{"compound": "La2O2ClBr", "space_group": "P4mm", "method": "hybrid DFT (HSE06)", "theoretical Eg^dir [eV]": 5.586}
{"compound": "YLuV2O8", "space_group": "I-4", "method": "hybrid DFT (HSE06)", "theoretical Eg^dir [eV]": 4.429, "harmonic average of the effective mass of holes over crystal directions [m_e]": 2.239, "VRH shear modulus G [GPa]": 66.29, "VRH-averaged elastic modulus E [GPa]": 174.3, "second-order elastic constant C11 [GPa]": 266.2, "second-order elastic constant C12 [GPa]": 127.3}
{"compound": "RbLi2BiBr3Cl3", "space_group": "P1", "system": "under biaxial strain of +1% in the (100) plane, other dimensions fixed", "method": "GW (G0W0@r2SCAN)", "theoretical Eg^dir [eV]": 5.794}
{"compound": "Ag2PbCdCl6", "space_group": "R3", "method": "hybrid DFT (HSE06)", "theoretical Eg^dir [eV]": 4.292}
{"compound": "ZrSi2O6", "space_group": "C2/m", "method": "r2SCANh", "theoretical Eg^dir [eV]": 5.281}
{"compound": "Mg4TaNbN6", "space_group": "Cm", "system": "(100) in-plane biaxial strain of +0.8%", "method": "r2SCANh", "theoretical Eg^dir [eV]": 4.041}
{"compound": "TiO2-II", "system": "[001], [100] shear strain component = +5.4%", "experimental value": "unstrained TiO2 (anatase, I41/amd): smallest direct gap = 3.5 eV", "method": "GFN1-xTB (tight binding)", "theoretical Eg^dir [eV]": 2.005}
{"compound": "Pb6CdSe7", "space_group": "I4/mmm", "system": "(110) in-plane biaxial strain of -1%", "method": "GW (G0W0@r2SCAN)", "theoretical Eg^dir [eV]": 0.877}
{"compound": "CuAu-ordered CuAlS2", "experimental value": "CuAlS2 (I-42d): band gap = 3.49 eV (300 K, optical)", "method": "sX-LDA", "theoretical Eg^dir [eV]": 2.737}
{"compound": "BaSrMgB2S6", "space_group": "Cm", "system": "(100) in-plane biaxial strain of -2%", "method": "rev-vdW-DF2", "theoretical Eg^dir [eV]": 1.628}
{"compound": "GaAlN2", "space_group": "Pmmn", "system": "at p = 4 GPa", "method": "r2SCAN+D3(BJ)", "theoretical Eg^dir [eV]": 3.153}
{"compound": "RbK2ScCl6", "space_group": "R-3", "system": "under uniaxial strain of +1.5% in the [11-20] direction", "method": "DD-PBE0", "theoretical Eg^dir [eV]": 8.225}
{"compound": "LiScAuGa", "space_group": "F-43m", "method": "DFT-PBEsol", "theoretical Eg^dir [eV]": 1.193}
{"compound": "Pb4S2SeTe", "space_group": "Cm", "method": "DFT (r2SCAN)", "theoretical Eg^dir [eV]": 0.822}
{"compound": "Ga2Al4P3Sb3", "space_group": "P3m1", "system": "fixed Ga2Al4P3As3 cell", "method": "HISS", "theoretical Eg^dir [eV]": 0.801}
{"compound": "ZnGeS2", "space_group": "R3m", "system": "fixed ZnGeSe2 cell", "method": "LDA (VWN)", "theoretical Eg^dir [eV]": 1.499}
{"compound": "Sr2CN2F2", "space_group": "P-3m1", "system": "under uniaxial strain of +0.5% in the [1-100] direction", "method": "WC", "theoretical Eg^dir [eV]": 3.837}
{"compound": "Mg2In2O5", "space_group": "R3m", "method": "hybrid DFT (HSE06)", "theoretical Eg^dir [eV]": 3.195}
{"compound": "Zn2CdHgS3Se", "space_group": "Pm", "system": "(001) in-plane biaxial strain of +2.4%", "method": "RS-DDH", "theoretical Eg^dir [eV]": 1.576}
{"compound": "RbSbO2", "space_group": "C2/c", "system": "fixed CsSbO2 cell", "method": "DFT (LDA)", "theoretical Eg^dir [eV]": 2.251}
{"compound": "Al2B2P3Sb", "space_group": "R3m", "method": "hybrid DFT (HSE06)", "theoretical Eg^dir [eV]": 1.439, "harmonic average of the effective mass of holes over crystal directions [m_e]": 0.300}
{"compound": "Cd2HgZn3Te6", "space_group": "P3m1", "method": "PBEsol0", "theoretical Eg^dir [eV]": 1.792}
{"compound": "TiZrSnSe6", "space_group": "R3", "system": "on the lattice of HfZrSnSe6", "method": "HISS+SOC", "theoretical Eg^dir [eV]": 1.274}
{"compound": "AgK2Rb2F5", "space_group": "C2/m", "method": "rMS-RPBEl", "theoretical Eg^dir [eV]": 3.304}
{"compound": "Ca2Au2SeTeF2", "space_group": "P4mm", "method": "HISS", "theoretical Eg^dir [eV]": 1.443, "harmonic average of the effective mass of holes over crystal directions [m_e]": 0.734}
{"compound": "LaYO2Te", "space_group": "I4mm", "method": "hybrid DFT (HSE06)", "theoretical Eg^dir [eV]": 3.072, "harmonic average of the effective mass of holes over crystal directions [m_e]": 0.461}
{"compound": "Al6Si5", "space_group": "R-3c", "system": "fixed Al6Ge5 cell", "method": "r2SCANh", "theoretical Eg^dir [eV]": 1.317}
{"compound": "W2MoSi6", "space_group": "C222", "method": "hybrid DFT (HSE06)", "theoretical Eg^dir [eV]": 1.015}
{"compound": "NaTlTe2", "space_group": "P-4m2", "method": "HSE12s", "theoretical Eg^dir [eV]": 0.705}
{"compound": "Au2ZnSiSe2Te2", "space_group": "C2", "method": "TASK", "theoretical Eg^dir [eV]": 2.148}
{"compound": "CaS3", "space_group": "Aea2", "system": "(001) in-plane biaxial strain of -1.5%", "method": "DFT (r2SCAN)", "theoretical Eg^dir [eV]": 1.194}
{"compound": "rock-salt BeO", "experimental value": "BeO (wurtzite, P63mc): band gap = 10.6 eV", "method": "TASK", "theoretical Eg^dir [eV]": 10.99}